Calculated properties

- YAu₂As₂ in P-3m1, #164: OFR2 DOS within ~0.2 eV of EF 0.278 states/eV per atom
- Nb₈Cu in I4/mmm, #139: DFT-r2SCAN volumetric mass density 8.556 g/cm^3, average nearest-neighbor distance 2.797 Å, lattice constant a 9.621 Å, c 3.383 Å, ⟨dNN⟩ (Cu site, 14-fold coordination) 2.982 Å
- Cu₂ZnTiS₄ in I-42m, #121: AM05 E_f -0.7 eV atom⁻¹
- indium(III) sulfide in C2/m, #12: DFT-HSE06 ⟨dNN⟩ (In site, 6-fold coordination) 2.644 Å
- lanthanum copper oxysulfide in P4/nmm, #129: evGW@r2SCAN theoretical min. direct gap 3.325 eV; vs lab value: band gap 3.1 eV (ZrCuSiAs type)
- MgTaRh₂ in Fm-3m, #225: r2SCAN+rVV10 (remark: doubtful: it includes the strain energy of another functional's geometry) E_f -0.6 eV atom⁻¹
- WC-type molybdenum mononitride: DFT-PBEsol DOS within ~0.4 eV of EF 0.537 states/eV per atom, Hill-averaged shear modulus GH 184.7 GPa, Hill-averaged Young's modulus 476.5 GPa, elastic stiffness c11 650.5 GPa, elastic stiffness c12 192.4 GPa, elastic stiffness c13 241.1 GPa; vs lab value: MoN (P63mc): shear modulus 190 GPa (ultrasonic sound velocities)
- sinoite (disilicon dinitride oxide), +1.5% biaxial strain parallel to (001): DFT-r2SCAN lattice constant a 9.021 Å, cell length b 5.584 Å, c 4.834 Å, volumetric mass density 2.733 g/cm^3, average nearest-neighbor distance 1.671 Å, d_min(Si–first shell) 1.635 Å; vs lab value: Si2N2O (Cmc21): a = 8.871, b = 5.491, c = 4.85 Å (diffraction, on the paper's own axes); unstrained Si2N2O (sinoite, Cmc21): density 2.84 g/cm³ (calculated density)
- ordered Ta₀.₅Nb₀.₅Co₅ in C2/m, #12: DFT-PBEsol theoretical Eg 0.0 eV
- KSc₂FeO₆ in R-3, #148: DFT-PBEsol (remark: doubtful) CBM effective mass 1.37 mₑ
- Sr2NbO4 in I4/mmm, at 5 GPa: HISS DOS within ~0.2 eV of EF 0.253 states/eV per atom
- Ga2Sb2TeS3Se2 in P1, on the lattice of Ga2Al2TeS3Se2: GW (G0W0 from r2SCAN) theoretical min. direct gap 1.024 eV
- RbNaPtF₆ in P312, #149: SOGGA (remark: doubtful) direction-averaged hole mass mh (harmonic mean) 8.196 mₑ
- Na₂SeI₄ in I4/mmm, #139: DFT-HSE06 theoretical min. direct gap 2.407 eV, direction-averaged hole mass mh (harmonic mean) 1.417 mₑ, elastic stiffness c11 36.06 GPa, elastic stiffness c12 4.44 GPa, elastic stiffness c13 1.02 GPa, elastic stiffness c33 22.95 GPa
- ordered Ga₁.₅Al₀.₅NP in Cmm2, #35: mBJ (remark: doubtful) direction-averaged hole mass mh (harmonic mean) 0.421 mₑ
- Mg₂ZnCd₃O₆ in P1, #1: MACE-MPA-0+D3(BJ) (machine-learned potential) Hill-averaged shear modulus GH 27.17 GPa, Hill-averaged Young's modulus 75.04 GPa, highest zone-center phonon frequency of the computed cell 532.4 cm-1, E_mix (ref. MgZn₂O₃ and MgCd₂O₃, both Cc) 9.817 meV per atom, isotropic Poisson ratio (VRH) 0.381, speed of sound (longitudinal, polycrystalline) 5.131 km s⁻¹
- RuNi₂Al₃ in P-3m1, #164: DFT-HSE06 (remark: without LO-TO splitting) highest optical phonon frequency at Γ 365 cm-1
- Ge₃Si₆C in Cm, #8: GFN1-xTB (tight binding) mean atomic volume 20 Å^3/atom
- CaCr₂As₂ in P-3m1, #164: rev-vdW-DF2 (remark: not the ground state) DOS within ~0.2 eV of EF 0.570 states/eV per atom, spin polarization near the Fermi level 4.54 %, largest atomic spin magnetic moment 3.545 μ_B
- Ti₂PtIn in P4/mmm, #123: DFT-HSE06 DOS within ~0.2 eV of EF 0.865 states/eV per atom, average vF 4.115 10⁵ m/s
- BeO in P42/mnm: DFT-PBEsol orientationally averaged refractive index in the long-wavelength limit 1.745, ne − no -0.016; vs lab value: BeO (bromellite, P63mc): size of the birefringence 0.015 (at 589 nm); BeO (hexagonal, P63mc): refractive index 1.72 (at 589 nm)
- Au₂SiS₃ in Cmc2₁, #36: rVV10 mean atomic volume 23 Å^3/atom
- WAl₅ in R32, #155, uniaxially strained by +3.6% along [1-100]: DFT-r2SCAN lattice constant a 5.015 Å, c 13.03 Å, volumetric mass density 5.724 g/cm^3, average nearest-neighbor distance 2.708 Å, d_min(W–first shell) 2.707 Å, first-shell W bond distance (max.) 2.934 Å; vs lab value: unstrained WAl5 (P63): density 5.742 g/cm³ (X-ray)
- HfTaGa in Ima2, #46: DFT-PBEsol ρ(300 K) 36 uOhm cm
- Ti8Ni2AgPd in I4/mmm: MACE-MPA-0 (machine-learned potential) Hill-averaged shear modulus GH 49.78 GPa, Hill-averaged Young's modulus 133.5 GPa, highest zone-center phonon frequency of the computed cell 299.4 cm-1, E_mix (ref. Ti₄NiPd and Ti₄NiAg, both P4/mmm) 6.482 meV per atom, isotropic Poisson ratio (VRH) 0.341, speed of sound (longitudinal, polycrystalline) 5.711 km s⁻¹
- LiNbO3-type MgTiO3 in R3c: DFT-PBEsol elastic Debye temperature θD 713.0 K; vs lab value: MgTiO3 (R-3): Debye temperature 687 K (from elastic constants, from the density and sound velocities measured by Liebermann)
- NiWF₆ in R-3, #148: DFT-HSE06 mean atomic volume 14 Å^3/atom
- Al₄N₃P in Pm, #6, -1.5% biaxial strain parallel to (001): HISS theoretical Eg 2.0 eV
- B3N2P in I-4m2, -0.75% biaxial strain in the (110) plane: DFT-PBEsol (remark: without LO-TO splitting) highest optical phonon frequency at Γ 1046 cm-1
- FePbF₆ in Fm-3m, #225: DFT-PBEsol E_f -2.1 eV atom⁻¹
- Rb4HCl2Br in P2/m, +1% uniaxial strain along [100], other dimensions held: LDA (VWN) theoretical Eg 3.0 eV
- Sb4Se3 in Pnma: HSE06+D3(BJ) frequency of the lowest Γ-point optical mode (negative values denote imaginary frequencies) 20.60 cm-1